Calculated properties

* Na2Se (space group No. 189): r2SCAN meta-GGA E_f -1.23 eV atom⁻¹ [lab value: Na2Se (Fm-3m): formation enthalpy -1.186 eV/atom]
* RbHSO4 (space group P1): rev-vdW-DF2 volume per atom 14.7 Å3/atom [lab value: RbHSO4 (P21/c): volume 15.04 Å³/atom (diffraction)]